1. Al₃Ru₂ (space group I4/mmm, No. 139): DFT (PBEsol) room-temperature resistivity 8.8 μΩ·cm
2. Ba2PtIn3 (space group Cm): DFT (PBEsol) room-temperature resistivity 63.0 μΩ·cm
3. Zn₅Ca₂Ge (space group P2₁/m, No. 11): r2SCAN meta-GGA room-temperature resistivity 36.7 μΩ·cm
4. ScPdZn (space group Cmcm): DFT (PBEsol) room-temperature resistivity 17.3 μΩ·cm
5. Nb₃TiC₄ (space group Cmmm, No. 65): DFT (PBEsol) room-temperature resistivity 17.5 μΩ·cm
6. InPd₂Se₃ (space group P3̄m1, No. 164): r2SCAN meta-GGA room-temperature resistivity 62.1 μΩ·cm
7. rock-salt yttrium monosulphide (space group Fm3̄m, No. 225): r2SCAN meta-GGA room-temperature resistivity 24.1 μΩ·cm
8. SrHg2In2 (space group I4/mmm): DFT (PBEsol) room-temperature resistivity 18.1 μΩ·cm
9. Al₃ZnCa (space group I4mm, No. 107): DFT (PBEsol) room-temperature resistivity 10.2 μΩ·cm
10. Sc6OsBi2 (space group P-62m): r2SCAN meta-GGA room-temperature resistivity 272.2 μΩ·cm
11. zirconium sulfocarbide MAX phase: r2SCAN meta-GGA room-temperature resistivity 16.1 μΩ·cm; vs experimental value: resistivity = 176 μΩ cm (211 MAX phase, hexagonal, ceramic, 99.2% dense, 293.15 K, four-probe)
12. PbZr₃O (space group Cmcm, No. 63): r2SCAN meta-GGA room-temperature resistivity 132.7 μΩ·cm
13. AlPd₅I₂ (space group I4/mmm, No. 139): DFT (PBEsol) room-temperature resistivity 56.7 μΩ·cm
14. Ta₂La₃N₆ (space group I4/mmm, No. 139): r2SCAN meta-GGA room-temperature resistivity 51.1 μΩ·cm
15. Pt₄Dy₃La₂ (space group P2₁/c, No. 14): r2SCAN meta-GGA room-temperature resistivity 161.4 μΩ·cm
16. Cu₂PdSc₂ (space group I4/mmm, No. 139): r2SCAN meta-GGA room-temperature resistivity 14.2 μΩ·cm
17. CuZr₄Ge (space group P4/mcc, No. 124): r2SCAN meta-GGA room-temperature resistivity 104.1 μΩ·cm
18. Sn₃Li₄ (space group Immm, No. 71): r2SCAN meta-GGA room-temperature resistivity 15.8 μΩ·cm
19. Ga₂MgSc₂ (space group P4/mbm, No. 127): r2SCAN meta-GGA room-temperature resistivity 41.3 μΩ·cm
20. DyAlGe (space group Cmcm): DFT (PBEsol) room-temperature resistivity 19.6 μΩ·cm
21. NbGeSb (space group P4/nmm, No. 129): r2SCAN meta-GGA room-temperature resistivity 37.6 μΩ·cm
22. Pt₄La₃ (space group R3̄, No. 148): DFT (PBEsol) room-temperature resistivity 71.4 μΩ·cm
23. Rh₃LaB₂ (space group P6/mmm, No. 191): DFT (PBEsol) room-temperature resistivity 28.2 μΩ·cm
24. TaSc₄N₅ (space group I4/m, No. 87): DFT (PBEsol) room-temperature resistivity 17.6 μΩ·cm